{"formula": "B2 NiMn", "xc": "PBE", "density of states within about 0.2 eV of the Fermi energy [states/eV per atom]": 0.716, "mean Fermi velocity ⟨vF⟩ [10⁵ m/s]": 3.643, "near-EF spin polarization [%]": -50.90, "largest local spin magnetic moment μ_spin [Bohr magnetons]": 3.854}
{"formula": "B20 manganese silicide", "sg": "P213, No. 198", "case": "under uniaxial strain of +2.4% in the [110] direction, other dimensions fixed", "observed": "unstrained MnSi (cubic B20, P213): ordered moment = 0.4 μB (for Mn, 0 K)", "xc": "PBEsol", "density of states within about 0.2 eV of the Fermi energy [states/eV per atom]": 0.666, "near-EF spin polarization [%]": -44.41, "largest local spin magnetic moment μ_spin [Bohr magnetons]": 1.028, "total energy per atom referenced to zero strain [meV atom⁻¹]": 7.877, "axial stress under uniaxial loading (tensile positive) [GPa]": 9.474}
{"formula": "GaSb3N4", "sg": "P-43m, No. 215", "xc": "PW91", "density of states within about 0.2 eV of the Fermi energy [states/eV per atom]": 0.432}
{"formula": "La2WMoN6", "sg": "Pmm2, No. 25", "case": "under uniaxial strain of +2.4% in the [010] direction, other dimensions fixed", "xc": "PBE", "remark": "doubtful", "density of states within about 0.2 eV of the Fermi energy [states/eV per atom]": 0.082}
{"formula": "Nb3TaCN3", "sg": "Pmm2, No. 25", "xc": "optB88-vdW", "density of states within about 0.2 eV of the Fermi energy [states/eV per atom]": 0.471}
{"formula": "PbZn2PSb", "sg": "P4mm, No. 99", "case": "lattice fixed to that of PbZn2PAs", "xc": "PBEsol", "remark": "doubtful", "density of states within about 0.2 eV of the Fermi energy [states/eV per atom]": 0.265}
{"formula": "AuScPb2", "sg": "Fm-3m, No. 225", "xc": "PBE", "density of states within about 0.2 eV of the Fermi energy [states/eV per atom]": 0.893, "mean Fermi velocity ⟨vF⟩ [10⁵ m/s]": 4.603, "elastic stiffness constant C11 [GPa]": 55.31, "elastic stiffness constant C12 [GPa]": 61.31, "elastic stiffness constant C44 [GPa]": -6.60}
{"formula": "HfZr2CrN4", "sg": "C2/m", "case": "on the lattice of HfZr2TiN4", "xc": "r2SCAN", "density of states within about 0.2 eV of the Fermi energy [states/eV per atom]": 0.348, "near-EF spin polarization [%]": 11.31, "largest local spin magnetic moment μ_spin [Bohr magnetons]": 2.597}